Simulation summary

crystal, symmetry, case, method, remark, result, experiment
MnFeCoNi, No. 25, -, LDA, "doubtful: the run may have ended in a false, metastable or unconverged electronic or spin state", "near-Fermi-level density of states (DOS, window half-width ≈ 0.2 eV) 1.962 states/eV per atom; ⟨v_F⟩ 1.932 10⁵ m/s; largest local spin magnetic moment μ_spin 0.001 μ_B", -
B2 AlRu, No. 221, -, r2SCAN+SOC, -, "near-Fermi-level density of states (DOS, window half-width ≈ 0.2 eV) 0.751 states/eV per atom; ⟨v_F⟩ 5.688 10⁵ m/s; G_H 117.9 GPa; isotropic Young's modulus in the Voigt–Reuss–Hill (VRH) scheme 300.3 GPa; stiffness matrix element C11 348.9 GPa; stiffness matrix element C12 156.8 GPa", "shear modulus = 106 GPa (polycrystal, experimental column of Table 8), Young's modulus = 271 GPa (polycrystal, experimental column of Table 8)"
InGaNSb, No. 160, -, GGA-PBE, -, "near-Fermi-level density of states (DOS, window half-width ≈ 0.2 eV) 0.233 states/eV per atom", -
Zr2V3W4Mo, Cmm2, +2% uniaxial strain along [010], r²SCAN, -, "near-Fermi-level density of states (DOS, window half-width ≈ 0.2 eV) 0.900 states/eV per atom; E_strained − E_unstrained 3.962 meV per atom; axial stress under uniaxial loading (tensile positive) 4.295 GPa", -
inverse perovskite Sc3InN, -, -, GGA-PBEsol, -, "near-Fermi-level density of states (DOS, window half-width ≈ 0.2 eV) 0.460 states/eV per atom; G_H 88.97 GPa; isotropic Young's modulus in the Voigt–Reuss–Hill (VRH) scheme 212.2 GPa; stiffness matrix element C11 234.3 GPa; stiffness matrix element C12 55.45 GPa; stiffness matrix element C44 88.66 GPa", -
Hf2ZrSe3Te3, Cm, +2% uniaxial strain along [010], r2SCAN+rVV10, -, "near-Fermi-level density of states (DOS, window half-width ≈ 0.2 eV) 0.100 states/eV per atom", -
TiSeTe, No. 187, -, rVV10, -, "near-Fermi-level density of states (DOS, window half-width ≈ 0.2 eV) 0.603 states/eV per atom", -
MnVN2, No. 166, -, GGA-PBEsol, -, "near-Fermi-level density of states (DOS, window half-width ≈ 0.2 eV) 0.720 states/eV per atom; ⟨v_F⟩ 3.552 10⁵ m/s; spin polarization around the Fermi energy 10.59 %; largest local spin magnetic moment μ_spin 2.517 μ_B", -
Cu6ZnBi, No. 25, (010) plane strained biaxially by +1%, LDA, -, "near-Fermi-level density of states (DOS, window half-width ≈ 0.2 eV) 0.281 states/eV per atom", -
SnSi2CGe2, No. 8, [001]–[010] shear strain: +3.38%, GGA-PBE, -, "near-Fermi-level density of states (DOS, window half-width ≈ 0.2 eV) 0.174 states/eV per atom; E_strained − E_unstrained 4.517 meV per atom; shear stress 2.182 GPa", -
Co, Fd-3m, -, GGA-PBEsol, -, "near-Fermi-level density of states (DOS, window half-width ≈ 0.2 eV) 1.206 states/eV per atom; spin polarization around the Fermi energy -71.80 %; largest local spin magnetic moment μ_spin 1.811 μ_B", "Co (P63/mmc): ordered moment = 1.72 μB (for Co, 0 K, neutron diffraction)"
TaMoCo3Ni3, Pm, -2.25% biaxial strain in the (001) plane, r²SCAN, doubtful, "near-Fermi-level density of states (DOS, window half-width ≈ 0.2 eV) 0.627 states/eV per atom", -